DFT results

Crystal & Symmetry & System & Theory & Remark & Theoretical energy band gap [eV] & experiment \\
\hline
ordered TiSSe$_{0.5}$Te$_{0.5}$ & Pm & - & OFR2 & - & 0.00 & - \\
FeCr$_2$Se$_4$ & C2/m & - & r²SCAN & - & 0.24 & - \\
MgZrNi$_2$ & - & (010) thin film, about 10 Å thick (on the ordered crystal's own axes), with In for the outermost Mg & HSE & - & 0.00 & - \\
WMo$_2$Ru$_5$ & Fmm2 & - & HISS & - & 0.00 & - \\
BaCdBiF & P4/nmm & (100) surface, 6.9 Å film & HISS+SOC & - & 0.58 & - \\
CaYRhGa & Amm2 & (010) facet, 4.0 Å film & HSE & - & 0.00 & - \\
LaPtNi$_4$ & Cmmm & - & HSE & - & 0.00 & - \\
ZrInSb$_2$ & Amm2 & (010) facet, 4.0 Å film & HSE & - & 0.00 & - \\
rock-salt RuH & - & (110) facet, 5.6 Å film & HSE & - & 0.00 & - \\
VCl$_3$ & C2/m & 2D slab, 1 layer & r2SCAN+D3(BJ) & doubtful & 0.56 & VCl3 (R-3): band gap 2.08 eV (film, 1 layer, 4.3 K, scanning tunnelling spectroscopy) \\
Hf2Sn & I4/mmm & (001) surface, 9.6 Å film & GGA-PBEsol & - & 0.00 & - \\
LaNiCu$_2$ & P$\bar{1}$ & - & HSE & - & 0.00 & - \\
Sr$_2$SiO$_4$ & Fddd & (001) facet, 6.4 Å film & HSE & - & 4.78 & - \\
ordered BaVNiAs$_{0.5}$P$_{1.5}$ & C2 & - & SOGGA & - & 0.00 & - \\
ZrSeTe & C2/m & sheet, 1 layer & TM & - & 0.00 & - \\
K$_2$RuBr$_6$ & C2/m & - & PBEsol+DMFT & - & 0.38 & - \\
ThPbBr$_6$ & P$\bar{3}$1c & - & r²SCAN & - & 3.61 & - \\
RhAl$_2$ & P$\bar{6}$2m & (10$\bar{1}$0) facet, 6.1 Å film & optB88-vdW & - & 0.00 & - \\
K$_2$PdCd$_2$Cl$_8$ & C2/m & - & revPBE0 & - & 4.22 & - \\
K$_2$CdSbH & P2$_1$/m & (100) facet, 14.1 Å film & HSEsol & - & 1.27 & - \\
ordered Mn$_2$Ga$_{0.5}$Al$_{0.5}$ & Cmmm & (100) facet, 7.8 Å film & HSE & - & 0.00 & - \\
MgZnSc4Se8 & F-43m & - & r²SCAN & - & 0.96 & - \\
AgIn & P2$_1$/m & - & GGA-PBEsol & - & 0.00 & - \\
Sn$_2$PtSe$_6$ & P$\bar{3}$1m & - & HSEsol & - & 1.44 & - \\
RhPt$_2$Ga$_2$ & P$\bar{3}$m1 & (10$\bar{1}$1) facet, 8.8 Å film & HSE12 & - & 0.00 & - \\
Ag$_2$HgGeS$_3$Se & Cm & - & GGA-PBEsol & - & 0.00 & - \\
KNa$_2$YBr$_3$Cl$_3$ & P1 & - & HSEsol & - & 5.86 & - \\
Hf$_2$ZrSnS$_8$ & C2/m & 2D slab, 2 layers & HSE06+D3(BJ) & - & 1.79 & - \\
InSn$_5$ & - & (010) thin film, about 14 Å thick ({110} on the underlying tetragonal axes), with Pb for the outermost Sn & GGA-PBEsol & - & 0.00 & - \\
Cs$_2$PdTeSe & Pmc2$_1$ & - & r2SCAN+D3(BJ) & - & 1.27 & - \\
Ta$_4$Al$_2$CN & P$\bar{3}$m1 & (11$\bar{2}$0) facet, 6.0 Å film & LDA & - & 0.00 & - \\
WTiSiGe3 & C2 & (100) surface, 8.4 Å film & PBEsol+DMFT & - & 0.00 & - \\